Relaxed structures from a DFT study of interstitial Cr in GeSe (Pnma)

They can include metastable forms and reference structures, such as a clean host or a free molecule. Learned potentials proposed many of the starting structures, and made any amorphous part.

A periodic cell (CrGe24Se24, charge -1, atomic moments summing to 2.7 μB), relaxed in r2SCAN+rVV10 with forces of up to 0.10 eV/Å left:
49
Lattice="0 -3.7969 -9.0978 0 -11.3908 0 -10.9665 0 -4.5489" pbc="T T T"
Ge -10.189 -10.445 -12.988
Ge -10.227 -14.093 -12.917
Se -9.375 -8.506 -11.505
Se -9.438 -4.707 -11.473
Se -9.825 -12.264 -11.211
Ge -6.634 -12.289 -11.11
Ge -6.871 -8.479 -10.96
Ge -6.916 -4.644 -10.993
Ge -1.282 -12.348 -9.616
Se -7.065 -10.434 -9.351
Se -7.084 -6.557 -9.261
Se -7.116 -2.733 -9.341
Se -3.646 -8.617 -9.063
Se -3.75 -4.8 -9.076
Se -3.737 -12.4 -8.995
Ge -9.47 -10.366 -8.571
Ge -9.559 -2.807 -8.646
Ge -9.494 -6.705 -8.493
Ge -4.169 -10.476 -7.387
Ge -4.065 -6.723 -7.431
Ge -4.18 -2.954 -7.352
Se -9.209 -12.289 -6.945
Se -9.208 -4.726 -6.92
Se -8.89 -8.531 -6.796
Se -1.651 -6.684 -6.668
Se -1.777 -10.495 -6.624
Se -1.754 -2.934 -6.597
Ge -6.746 -12.288 -6.28
Ge -6.751 -4.67 -6.278
Ge -6.162 -8.491 -6.129
Ge -1.299 -8.591 -5.009
Ge -1.474 -12.407 -4.862
Ge -1.378 -4.815 -4.903
Se -6.805 -6.546 -4.561
Se -7.195 -2.78 -4.605
Se -3.946 -12.421 -4.487
Se -6.89 -10.426 -4.53
Se -3.859 -4.813 -4.486
Se -3.788 -8.587 -4.437
Cr -8.351 -8.44 -4.098
Ge -9.707 -2.811 -4.072
Ge -4.275 -10.479 -2.77
Ge -4.21 -6.719 -2.767
Ge -4.135 -2.928 -2.785
Se -1.609 -2.844 -2.316
Se -1.657 -10.431 -2.209
Se -1.614 -6.711 -2.246
Ge -1.143 -4.81 -0.609
Ge -1.254 -0.933 -0.594

A periodic cell (CrGe24Se24, charge -1, atomic moments summing to 2.7 μB), relaxed in r2SCAN+rVV10 with forces of up to 0.18 eV/Å left:
49
Lattice="0 -3.7969 -9.0978 0 -11.3908 0 -10.9665 0 -4.5489" pbc="T T T"
Ge -10.236 -10.481 -12.88
Se -9.23 -4.835 -11.556
Se -9.387 -8.412 -11.461
Se -9.393 -12.443 -11.441
Ge -6.874 -12.183 -10.821
Ge -6.893 -8.691 -10.839
Ge -6.617 -4.669 -10.81
Cr -10.879 -6.489 -10.404
Ge -1.391 -12.384 -9.522
Ge -1.467 -8.456 -9.252
Se -7.507 -10.435 -9.189
Se -6.986 -6.651 -9.181
Ge -1.408 -5.001 -9.231
Se -7.05 -2.805 -9.176
Se -3.979 -8.77 -9.149
Se -3.977 -4.774 -9.13
Se -3.844 -12.495 -9.048
Ge -9.546 -2.781 -8.567
Ge -9.337 -6.567 -8.415
Ge -10.767 -10.13 -8.336
Ge -4.512 -6.768 -7.563
Ge -4.056 -10.607 -7.356
Se -1.821 -6.761 -7.327
Ge -4.162 -2.976 -7.321
Se -9.177 -4.706 -6.882
Se -9.225 -12.404 -6.831
Se -1.563 -10.472 -6.758
Se -9.447 -8.44 -6.848
Se -1.63 -3.018 -6.839
Ge -6.794 -12.333 -6.33
Ge -6.903 -8.518 -6.207
Ge -6.672 -4.832 -6.161
Ge -1.142 -12.449 -5.25
Ge -1.103 -4.495 -4.813
Se -3.573 -8.583 -4.656
Se -7.148 -10.444 -4.595
Se -6.953 -2.883 -4.551
Se -3.618 -12.449 -4.515
Se -7.275 -6.653 -4.545
Se -3.623 -4.823 -4.498
Ge -1.152 -8.043 -4.356
Ge -9.44 -2.814 -4.306
Ge -9.679 -10.465 -4.079
Ge -3.995 -10.489 -2.974
Ge -4.214 -6.753 -2.94
Ge -4.017 -2.916 -2.789
Se -1.747 -6.819 -2.2
Se -1.615 -10.532 -2.053
Se -1.608 -2.935 -2.007

A periodic cell (CrGe24Se24, charge -1, atomic moments summing to 2.7 μB), relaxed in r2SCAN+rVV10:
49
Lattice="0 -3.7969 -9.0978 0 -11.3908 0 -10.9665 0 -4.5489" pbc="T T T"
Se -8.919 -12.317 -11.443
Se -9.145 -8.475 -11.425
Se -9.269 -4.752 -11.427
Ge -6.399 -12.335 -10.691
Ge -6.69 -8.552 -10.698
Ge -6.893 -4.82 -10.672
Se -3.659 -4.869 -9.084
Se -7.111 -2.862 -9.074
Se -3.817 -12.48 -8.959
Se -3.847 -8.646 -9.049
Se -7.198 -6.654 -8.99
Se -7.092 -10.334 -8.62
Ge -9.649 -2.821 -8.627
Ge -9.611 -10.375 -8.495
Ge -9.716 -6.641 -8.43
Ge -4.135 -6.771 -7.396
Ge -3.968 -10.608 -7.184
Ge -3.934 -2.989 -7.239
Se -9.378 -12.35 -6.897
Se -1.455 -10.407 -6.91
Se -9.322 -4.669 -6.852
Se -1.412 -3.073 -6.896
Ge -6.825 -12.207 -6.719
Se -9.431 -8.486 -6.709
Se -1.678 -6.734 -6.606
Ge -6.873 -8.488 -6.523
Ge -6.78 -4.726 -6.346
Ge -1.114 -12.422 -5.323
Se -3.567 -12.496 -5.027
Ge -1.384 -8.678 -4.98
Ge -1.434 -4.758 -4.962
Se -7.039 -10.49 -4.791
Se -7.077 -2.715 -4.735
Se -7.072 -6.563 -4.628
Se -3.947 -8.669 -4.538
Se -3.982 -4.787 -4.488
Ge -9.463 -10.385 -3.965
Ge -9.475 -6.627 -4.011
Ge -9.538 -2.866 -3.991
Ge -5.129 -10.364 -3.033
Ge -5.268 -3.005 -3.005
Ge -4.274 -6.736 -2.909
Cr -3.628 -1.025 -2.582
Se -1.767 -2.832 -2.355
Se -1.746 -10.617 -2.28
Se -1.791 -6.725 -2.206
Ge -1.088 -1.068 -0.666
Ge -1.415 -8.671 -0.601
Ge -1.443 -4.703 -0.602

A periodic cell (CrGe24Se24, charge -1, atomic moments summing to 3.8 μB), relaxed in r2SCAN+rVV10 with forces of up to 0.10 eV/Å left:
49
Lattice="0 -3.7969 -9.0978 0 -11.3908 0 -10.9665 0 -4.5489" pbc="T T T"
Ge -10.284 -10.497 -12.886
Se -9.25 -4.8 -11.565
Se -9.372 -8.424 -11.505
Se -9.399 -12.427 -11.426
Ge -6.888 -8.689 -10.852
Ge -6.731 -4.63 -10.914
Ge -6.885 -12.172 -10.808
Cr -10.827 -6.537 -10.443
Ge -1.363 -12.387 -9.557
Se -7.5 -10.42 -9.183
Se -3.984 -8.818 -9.196
Ge -1.482 -8.397 -9.242
Se -6.999 -6.649 -9.223
Ge -1.43 -5.009 -9.205
Se -3.988 -4.739 -9.181
Se -7.101 -2.788 -9.187
Se -3.815 -12.506 -9.039
Ge -9.537 -2.781 -8.475
Ge -9.337 -6.57 -8.378
Ge -10.728 -10.13 -8.334
Ge -4.589 -6.803 -7.637
Ge -4.069 -10.609 -7.378
Se -1.881 -6.754 -7.292
Ge -4.185 -3.002 -7.346
Se -9.187 -12.385 -6.781
Se -1.558 -10.463 -6.771
Se -9.408 -8.463 -6.819
Se -9.131 -4.713 -6.814
Se -1.628 -3.01 -6.786
Ge -6.747 -12.328 -6.273
Ge -6.846 -8.518 -6.219
Ge -6.622 -4.846 -6.145
Ge -1.138 -12.4 -5.223
Ge -1.224 -4.569 -4.85
Se -3.575 -8.609 -4.658
Se -7.21 -6.675 -4.55
Se -3.621 -12.432 -4.509
Se -7.101 -10.445 -4.534
Se -3.703 -4.859 -4.492
Se -6.904 -2.867 -4.523
Ge -1.17 -8.021 -4.337
Ge -9.413 -2.792 -4.342
Ge -9.63 -10.413 -4.103
Ge -4.018 -10.488 -2.944
Ge -4.217 -6.817 -2.917
Ge -4.046 -2.908 -2.809
Se -1.717 -6.807 -2.215
Se -1.595 -10.541 -2.055
Se -1.597 -2.925 -2.037

A periodic cell (CrGe24Se24, atomic moments summing to 3.3 μB), relaxed in r2SCAN+rVV10:
49
Lattice="0 -3.7969 -9.0978 0 -11.3908 0 -10.9665 0 -4.5489" pbc="T T T"
Ge -10.358 -10.518 -12.853
Se -9.25 -4.83 -11.565
Se -9.363 -8.425 -11.492
Se -9.415 -12.442 -11.42
Ge -6.876 -8.699 -10.859
Ge -6.719 -4.649 -10.855
Ge -6.899 -12.173 -10.838
Cr -10.838 -6.556 -10.405
Ge -1.363 -12.393 -9.574
Ge -1.47 -8.4 -9.256
Se -7.502 -10.423 -9.196
Se -3.968 -8.772 -9.166
Se -6.983 -6.649 -9.21
Ge -1.411 -4.979 -9.223
Se -7.121 -2.785 -9.199
Se -3.969 -4.762 -9.147
Se -3.806 -12.498 -9.039
Ge -9.562 -2.797 -8.515
Ge -9.32 -6.579 -8.382
Ge -10.654 -10.185 -8.334
Ge -4.597 -6.766 -7.62
Ge -4.061 -10.597 -7.375
Se -1.816 -6.749 -7.297
Ge -4.17 -2.977 -7.326
Se -9.241 -12.392 -6.827
Se -9.395 -8.457 -6.828
Se -9.159 -4.723 -6.84
Se -1.627 -2.992 -6.792
Se -1.556 -10.447 -6.738
Ge -6.799 -12.308 -6.349
Ge -6.838 -8.503 -6.174
Ge -6.646 -4.837 -6.148
Ge -1.151 -12.398 -5.204
Ge -1.216 -4.565 -4.87
Se -3.57 -8.591 -4.656
Se -7.144 -10.443 -4.59
Se -6.939 -2.855 -4.581
Se -3.625 -12.427 -4.511
Se -7.186 -6.656 -4.523
Se -3.676 -4.844 -4.477
Ge -1.155 -8.074 -4.324
Ge -9.424 -2.836 -4.308
Ge -9.671 -10.431 -4.081
Ge -4.005 -10.476 -2.953
Ge -4.208 -6.808 -2.913
Ge -4.025 -2.902 -2.802
Se -1.711 -6.803 -2.213
Se -1.587 -10.546 -2.073
Se -1.586 -2.912 -2.039

A periodic cell (CrGe24Se24, charge +1, atomic moments summing to 3.9 μB), relaxed in r2SCAN+rVV10 with forces of up to 0.19 eV/Å left:
49
Lattice="0 -3.7969 -9.0978 0 -11.3908 0 -10.9665 0 -4.5489" pbc="T T T"
Ge -9.797 -14.22 -13.07
Ge -9.748 -10.444 -13.103
Se -9.268 -8.442 -11.488
Se -9.384 -12.321 -11.413
Se -9.294 -4.801 -11.448
Ge -6.881 -12.27 -10.853
Ge -6.762 -8.516 -10.785
Ge -6.752 -4.658 -10.807
Cr -10.856 -6.644 -10.326
Ge -1.344 -12.399 -9.626
Ge -1.455 -8.585 -9.468
Ge -1.419 -4.847 -9.474
Se -7.245 -10.4 -9.15
Se -7.177 -2.791 -9.15
Se -3.964 -8.703 -9.081
Se -7.01 -6.597 -9.102
Se -3.925 -4.762 -9.096
Se -3.809 -12.423 -8.993
Ge -9.732 -10.414 -8.554
Ge -9.645 -2.845 -8.589
Ge -9.352 -6.626 -8.344
Ge -4.369 -6.74 -7.456
Ge -4.162 -10.549 -7.317
Ge -4.163 -2.93 -7.344
Se -1.85 -6.721 -7.173
Se -9.339 -12.326 -6.914
Se -9.284 -8.538 -6.818
Se -9.235 -4.702 -6.841
Se -1.645 -10.501 -6.726
Se -1.664 -2.901 -6.713
Ge -6.841 -12.231 -6.289
Ge -6.739 -4.723 -6.214
Ge -6.798 -8.516 -6.138
Ge -1.31 -12.379 -5.046
Ge -1.321 -8.706 -4.994
Ge -1.339 -4.649 -4.949
Se -3.767 -8.597 -4.564
Se -7.072 -2.782 -4.611
Se -3.779 -12.421 -4.468
Se -7.257 -10.425 -4.529
Se -7.207 -6.6 -4.515
Se -3.783 -4.84 -4.48
Ge -9.537 -2.818 -4.165
Ge -4.103 -10.5 -2.829
Ge -4.105 -6.761 -2.811
Ge -4.121 -2.927 -2.794
Se -1.672 -10.499 -2.176
Se -1.676 -6.713 -2.165
Se -1.674 -2.926 -2.097

A periodic cell (CrGe24Se24, charge -1, atomic moments summing to 2.7 μB), relaxed in r2SCAN+rVV10 with forces of up to 0.13 eV/Å left:
49
Lattice="0 -3.7969 -9.0978 0 -11.3908 0 -10.9665 0 -4.5489" pbc="T T T"
Ge -9.624 -10.293 -13.051
Ge -9.77 -6.613 -12.942
Se -9.372 -12.318 -11.5
Se -9.331 -4.632 -11.382
Ge -6.746 -12.151 -11.192
Se -9.432 -8.463 -11.224
Ge -6.853 -8.425 -11.042
Ge -6.791 -4.683 -10.877
Ge -1.45 -4.718 -9.554
Se -3.569 -12.488 -9.524
Ge -1.39 -8.644 -9.532
Se -7.011 -10.439 -9.286
Se -7.083 -6.53 -9.163
Se -7.041 -2.682 -9.244
Se -3.939 -8.645 -9.027
Se -3.971 -4.759 -8.972
Ge -9.489 -6.603 -8.545
Ge -9.486 -2.794 -8.451
Ge -9.426 -10.419 -8.438
Ge -5.104 -10.347 -7.512
Ge -5.234 -2.96 -7.495
Ge -4.218 -6.708 -7.391
Cr -3.545 -12.385 -7.062
Se -8.942 -8.491 -6.871
Se -9.158 -12.318 -6.79
Se -1.652 -10.593 -6.827
Se -9.147 -4.657 -6.844
Se -1.696 -2.789 -6.828
Se -1.732 -6.677 -6.723
Ge -6.42 -8.487 -6.127
Ge -6.688 -4.72 -6.102
Ge -6.679 -12.369 -5.937
Ge -0.566 -12.396 -5.427
Ge -1.357 -8.645 -5.133
Ge -1.41 -4.659 -5.074
Se -4.003 -12.431 -4.554
Se -3.794 -8.666 -4.459
Se -3.843 -4.814 -4.49
Se -7.139 -10.357 -4.441
Se -7.236 -2.861 -4.362
Ge -9.672 -10.44 -4.117
Se -7.102 -6.521 -4.047
Ge -4.196 -2.93 -2.856
Ge -4.012 -10.57 -2.758
Ge -3.963 -6.804 -2.669
Se -1.49 -10.681 -2.42
Se -1.462 -6.595 -2.348
Se -1.698 -2.904 -2.078
Ge -1.146 -8.657 -0.816

A periodic cell (CrGe24Se24, atomic moments summing to 3.3 μB), relaxed in r2SCAN+rVV10 with forces of up to 0.17 eV/Å left:
49
Lattice="0 -3.7969 -9.0978 0 -11.3908 0 -10.9665 0 -4.5489" pbc="T T T"
Se -9.436 -12.22 -11.569
Se -9.404 -8.557 -11.616
Se -9.386 -4.67 -11.481
Ge -6.955 -12.288 -10.763
Ge -6.928 -8.414 -10.848
Ge -6.975 -4.664 -10.783
Ge -1.416 -4.816 -9.59
Ge -1.534 -12.428 -9.542
Ge -1.444 -8.613 -9.532
Se -7.171 -10.338 -9.156
Se -7.408 -6.6 -9.164
Se -4.042 -12.517 -9.147
Se -3.933 -8.563 -9.064
Se -7.357 -2.761 -9.094
Se -3.877 -4.883 -8.893
Ge -9.882 -6.621 -8.467
Ge -9.557 -10.357 -8.426
Ge -9.775 -2.792 -8.342
Ge -4.224 -10.578 -7.482
Ge -4.179 -2.917 -7.298
Se -1.717 -10.604 -7.171
Ge -4.08 -6.818 -7.198
Se -9.259 -12.245 -6.781
Se -9.289 -8.475 -6.788
Se -1.605 -2.928 -6.776
Se -1.518 -6.694 -6.708
Se -9.27 -4.601 -6.566
Ge -6.741 -8.435 -6.237
Ge -6.7 -12.238 -6.135
Ge -6.782 -4.585 -6.146
Ge -0.47 -12.537 -5.424
Ge -0.344 -8.431 -5.272
Ge -1.238 -4.775 -5.067
Cr -1.934 -10.436 -4.731
Se -3.813 -12.324 -4.547
Se -7.189 -10.319 -4.534
Se -3.841 -8.69 -4.499
Se -7.114 -6.562 -4.519
Se -3.733 -4.824 -4.521
Ge -9.649 -6.538 -4.368
Se -7.077 -2.713 -4.407
Ge -9.631 -2.763 -4.193
Ge -9.722 -10.434 -4.111
Ge -4.512 -10.543 -2.886
Ge -4.118 -6.747 -2.865
Ge -4.109 -2.873 -2.881
Se -1.897 -10.531 -2.17
Se -1.667 -2.887 -2.178
Se -1.696 -6.728 -2.143

A periodic cell (CrGe24Se24, charge +1, atomic moments summing to 3.9 μB), relaxed in r2SCAN+rVV10 with forces of up to 0.21 eV/Å left:
49
Lattice="0 -3.7969 -9.0978 0 -11.3908 0 -10.9665 0 -4.5489" pbc="T T T"
Ge -9.774 -14.219 -13.089
Ge -9.731 -10.441 -13.11
Se -9.263 -8.442 -11.489
Se -9.286 -4.795 -11.461
Se -9.377 -12.323 -11.425
Ge -6.878 -12.269 -10.856
Ge -6.756 -8.52 -10.788
Ge -6.752 -4.655 -10.811
Cr -10.842 -6.636 -10.332
Ge -1.356 -12.394 -9.602
Ge -1.458 -8.584 -9.462
Ge -1.421 -4.842 -9.475
Se -7.243 -10.403 -9.152
Se -7.184 -2.791 -9.156
Se -3.97 -8.703 -9.083
Se -7.01 -6.597 -9.108
Se -3.927 -4.765 -9.093
Se -3.826 -12.426 -8.998
Ge -9.731 -10.41 -8.554
Ge -9.649 -2.85 -8.583
Ge -9.351 -6.626 -8.341
Ge -4.407 -6.74 -7.469
Ge -4.175 -10.552 -7.321
Ge -4.17 -2.932 -7.342
Se -1.882 -6.732 -7.126
Se -9.335 -12.325 -6.914
Se -9.274 -8.537 -6.815
Se -9.231 -4.706 -6.835
Se -1.657 -10.505 -6.737
Se -1.67 -2.902 -6.72
Ge -6.836 -12.239 -6.293
Ge -6.733 -4.721 -6.214
Ge -6.787 -8.514 -6.144
Ge -1.309 -12.378 -5.055
Ge -1.341 -8.684 -5.028
Ge -1.341 -4.655 -4.961
Se -7.066 -2.784 -4.61
Se -3.775 -12.42 -4.466
Se -7.239 -10.426 -4.536
Se -3.778 -8.603 -4.541
Se -7.196 -6.6 -4.519
Se -3.781 -4.837 -4.472
Ge -9.534 -2.822 -4.168
Ge -4.1 -10.51 -2.815
Ge -4.101 -6.755 -2.798
Ge -4.117 -2.925 -2.79
Se -1.666 -10.495 -2.157
Se -1.672 -6.713 -2.152
Se -1.673 -2.926 -2.091

A periodic cell (CrGe48Se48, atomic moments summing to 3.3 μB), relaxed in r2SCAN+rVV10:
97
Lattice="-10.9665 0 9.0978 10.9665 0 9.0978 0 11.3908 9.0978" pbc="T T T"
Se -1.605 1.033 2.269
Ge -1.185 2.714 4.136
Se 3.719 0.919 4.648
Ge 1.522 4.755 5.303
Ge 0.311 1.019 5.456
Ge -4.239 0.993 6.195
Se 1.616 6.698 6.819
Se 1.462 2.916 6.921
Se -1.62 4.767 6.965
Se -1.701 0.957 7.059
Ge 4.033 2.785 7.346
Ge -1.352 6.694 8.621
Ge -1.374 2.939 8.735
Se 7.008 2.83 8.99
Se -7.164 0.932 9.076
Se 3.864 0.942 9.103
Se 3.832 4.754 9.06
Se -3.872 2.865 9.201
Se -3.844 6.679 9.196
Ge 1.367 0.978 9.62
Ge -9.685 0.902 9.714
Ge 1.335 4.798 9.691
Ge 1.319 8.588 9.726
Ge 6.745 4.767 10.668
Ge 6.835 1.008 10.792
Ge -4.14 0.959 10.9
Ge -4.128 4.779 10.903
Ge -4.113 8.588 10.882
Se 1.616 2.872 11.348
Se -1.639 0.964 11.442
Se -9.286 2.863 11.358
Se 1.62 6.681 11.415
Se 1.616 10.448 11.427
Se -1.623 4.782 11.471
Se -1.602 8.582 11.469
Ge 4.117 2.858 11.87
Ge -6.891 6.532 11.958
Ge 4.115 6.692 11.963
Ge -6.738 2.724 12.142
Ge 4.145 10.519 12.06
Ge -1.447 10.525 13.087
Ge -1.361 2.858 13.152
Ge -1.365 6.684 13.194
Se 3.864 0.92 13.538
Se -7.149 8.521 13.548
Se 3.902 4.729 13.614
Se -3.934 10.53 13.604
Se -3.865 2.874 13.707
Se 7.313 2.88 13.704
Se 7.161 6.574 13.661
Se -3.874 6.678 13.706
Se 3.864 8.558 13.707
Se -7.042 4.701 13.783
Ge 1.363 0.936 14.136
Ge 1.398 4.717 14.179
Ge 1.367 8.551 14.369
Ge 6.818 8.515 15.338
Ge -4.186 0.922 15.355
Ge 6.884 4.737 15.42
Ge -4.074 4.779 15.442
Ge -4.136 8.619 15.365
Se -1.675 0.937 15.897
Se 1.625 2.798 15.856
Se 1.668 6.56 15.928
Se 9.33 8.523 15.943
Se -1.668 8.636 15.867
Se -1.586 4.771 15.97
Se 1.634 10.266 16.232
Ge 4.12 2.764 16.433
Ge 4.183 6.597 16.48
Ge -6.814 6.684 16.513
Ge -6.871 10.435 16.487
Ge 4.138 10.361 16.556
Ge 9.629 10.478 17.585
Ge -1.419 2.881 17.702
Ge -1.395 6.644 17.736
Ge -1.376 10.334 17.71
Se 3.944 4.662 18.136
Se -3.965 6.737 18.103
Se -7.142 8.57 18.2
Se 3.926 8.416 18.275
Se -3.865 10.46 18.281
Se 7.136 10.453 18.256
Ge 1.367 8.647 18.457
Ge 1.461 4.676 18.634
Se -1.694 4.878 19.828
Ge -4.188 8.534 19.931
Se 1.583 10.422 20.333
Se 1.605 6.511 20.413
Se -1.652 8.55 20.519
Ge 4.079 10.399 20.912
Cr 0.049 4.729 21.458
Ge -1.384 10.455 22.231
Ge -1.343 6.794 22.274
Se -3.89 10.412 22.738
Ge 1.331 8.535 23.242
Se 1.601 10.43 24.939

A periodic cell (CrGe48Se48, charge -1, atomic moments summing to 2.7 μB), relaxed in r2SCAN+rVV10:
97
Lattice="-10.9665 0 9.0978 10.9665 0 9.0978 0 11.3908 9.0978" pbc="T T T"
Se -1.616 1.065 2.298
Ge -1.199 2.787 4.143
Se 3.708 0.926 4.617
Ge 1.483 4.783 5.257
Ge 0.286 1.079 5.434
Ge -4.218 1.013 6.208
Se 1.578 6.722 6.78
Se 1.444 2.945 6.887
Se -1.624 4.789 7.009
Se -1.7 0.965 7.064
Ge 4.022 2.805 7.303
Ge -1.381 2.939 8.75
Ge -1.382 6.713 8.696
Se 6.999 2.796 8.945
Se 3.823 4.771 9.019
Se -7.167 0.942 9.08
Se 3.843 0.965 9.07
Se -3.876 2.856 9.216
Se -3.871 6.673 9.245
Ge 1.35 0.995 9.601
Ge -9.706 0.922 9.698
Ge 1.33 4.811 9.67
Ge 1.309 8.599 9.715
Ge 6.773 4.746 10.615
Ge 6.827 1.042 10.828
Ge -4.128 0.929 10.9
Ge -4.138 4.76 10.938
Ge -4.118 8.594 10.93
Se 1.606 2.882 11.329
Se -1.637 0.919 11.432
Se -9.318 2.887 11.364
Se 1.631 6.685 11.395
Se 1.608 10.46 11.408
Se -1.626 4.755 11.484
Se -1.607 8.584 11.487
Ge 4.109 2.857 11.855
Ge -6.895 6.56 11.938
Ge 4.129 6.691 11.955
Ge 4.141 10.523 12.038
Ge -6.782 2.74 12.11
Ge -1.453 10.534 13.108
Ge -1.376 2.802 13.158
Ge -1.371 6.665 13.203
Se 3.849 0.927 13.529
Se -7.146 8.535 13.524
Se 3.909 4.729 13.608
Se -3.941 10.545 13.607
Se -3.88 2.82 13.682
Se 7.305 2.913 13.723
Se -7.076 4.722 13.749
Se 7.26 6.59 13.706
Se -3.876 6.669 13.703
Se 3.87 8.559 13.691
Ge 1.347 0.938 14.14
Ge 1.398 4.724 14.156
Ge 1.371 8.565 14.345
Ge -4.171 0.853 15.321
Ge -4.059 4.736 15.421
Ge 6.891 4.773 15.435
Ge 6.828 8.49 15.369
Ge -4.14 8.615 15.363
Se 1.629 2.812 15.838
Se -1.669 8.634 15.84
Se -1.69 0.857 15.856
Se -1.58 4.726 15.93
Se 1.667 6.565 15.903
Se 9.316 8.56 16.062
Se 1.643 10.288 16.197
Ge 4.119 2.769 16.435
Ge 4.179 6.607 16.47
Ge -6.85 6.707 16.462
Ge 4.146 10.372 16.538
Ge -6.895 10.457 16.473
Ge -1.408 2.837 17.685
Ge -1.399 6.587 17.737
Ge -1.378 10.306 17.701
Ge 9.587 10.502 17.663
Se -3.969 6.704 18.035
Se 3.937 4.673 18.13
Se -7.157 8.574 18.174
Se 3.917 8.431 18.258
Se -3.863 10.439 18.266
Se 7.097 10.478 18.319
Ge 1.355 8.671 18.412
Ge 1.451 4.683 18.623
Se -1.678 4.764 19.693
Ge -4.151 8.483 19.902
Se 1.58 10.43 20.299
Se 1.598 6.53 20.384
Se -1.638 8.456 20.452
Ge 4.077 10.405 20.901
Cr -0.009 4.8 21.413
Ge -1.384 10.326 22.168
Ge -1.194 6.86 22.421
Se -3.884 10.332 22.702
Ge 1.261 8.569 23.215
Se 1.581 10.456 24.961

A periodic cell (CrGe48Se48, atomic moments summing to 3.3 μB), relaxed in r2SCAN+rVV10:
97
Lattice="-10.9665 0 9.0978 10.9665 0 9.0978 0 11.3908 9.0978" pbc="T T T"
Se -1.596 0.958 2.338
Ge -1.335 2.909 4.001
Se 3.869 0.951 4.573
Ge 1.352 0.946 5.136
Ge 1.356 4.738 5.125
Ge -4.084 1.024 6.272
Se -1.565 1.053 6.734
Se 1.642 2.855 6.828
Se -1.603 4.81 6.841
Se 1.652 6.636 6.838
Ge 4.159 2.844 7.42
Ge -1.339 2.879 8.524
Ge -1.338 6.687 8.566
Se -3.878 2.964 9.037
Se -7.12 0.902 9.06
Se 3.856 0.961 9.125
Se 3.873 4.752 9.106
Se 7.094 2.83 9.162
Se -3.842 6.673 9.167
Ge 1.337 1.044 9.669
Ge 1.362 4.777 9.684
Ge 1.325 8.53 9.726
Ge -9.648 0.898 9.75
Ge -4.809 1.071 10.438
Ge -4.09 4.765 10.842
Ge 6.863 0.948 10.871
Ge 6.861 4.723 10.87
Ge -4.095 8.55 10.871
Se -1.613 0.879 11.345
Se -9.335 2.831 11.371
Se 1.638 2.896 11.413
Se -1.594 4.713 11.41
Se 1.713 6.665 11.363
Se -1.596 8.537 11.444
Se 1.581 10.395 11.459
Ge -6.838 2.831 11.946
Ge -6.808 6.637 11.908
Ge 4.27 6.599 11.998
Ge 4.069 10.387 12.046
Ge 4.144 2.902 12.069
Ge -1.36 2.753 13.079
Ge -1.344 6.608 13.131
Ge -1.371 10.445 13.152
Se -3.859 2.814 13.648
Se 7.122 2.919 13.626
Se -7.088 4.743 13.632
Se 7.123 6.725 13.598
Se -7.088 8.524 13.637
Se 3.855 0.931 13.669
Se -3.855 6.622 13.673
Se 3.866 8.494 13.717
Se -3.879 10.458 13.691
Se 3.869 4.597 13.955
Ge 1.348 0.928 14.276
Ge 1.358 4.684 14.304
Ge 1.339 8.491 14.253
Ge 6.847 4.819 15.316
Ge -4.139 0.947 15.36
Ge -4.134 4.711 15.36
Ge -4.116 8.534 15.391
Ge 6.824 8.558 15.359
Se -1.62 8.553 15.94
Se 1.627 10.432 15.928
Se -1.626 0.954 15.971
Se 1.566 2.77 16.029
Se -1.649 4.769 16.012
Se 1.592 6.622 15.985
Se 9.351 8.559 15.959
Ge 4.107 2.926 16.34
Ge -6.764 10.454 16.402
Ge -6.787 6.578 16.456
Ge 4.111 6.663 16.486
Ge 4.136 10.451 16.514
Ge -1.414 10.557 17.564
Ge -1.367 2.847 17.681
Ge -1.427 6.725 17.729
Ge 9.599 10.448 17.659
Se -3.937 10.573 17.905
Se -7.083 8.568 18.12
Se 3.874 4.734 18.152
Se 3.855 8.557 18.209
Se -3.962 6.627 18.272
Se 7.108 10.447 18.263
Ge 1.371 4.721 18.731
Ge 1.328 8.492 18.725
Ge -5.023 8.311 19.884
Cr -3.432 10.299 20.335
Se 1.651 6.617 20.444
Se -1.501 8.58 20.427
Se 1.672 10.453 20.412
Se -1.588 4.797 20.466
Ge 4.205 10.444 21.092
Ge -0.6 10.444 21.896
Ge -1.322 6.727 22.156
Se -3.763 10.437 22.852
Ge 1.386 8.522 23.341
Se 1.668 10.41 25.04
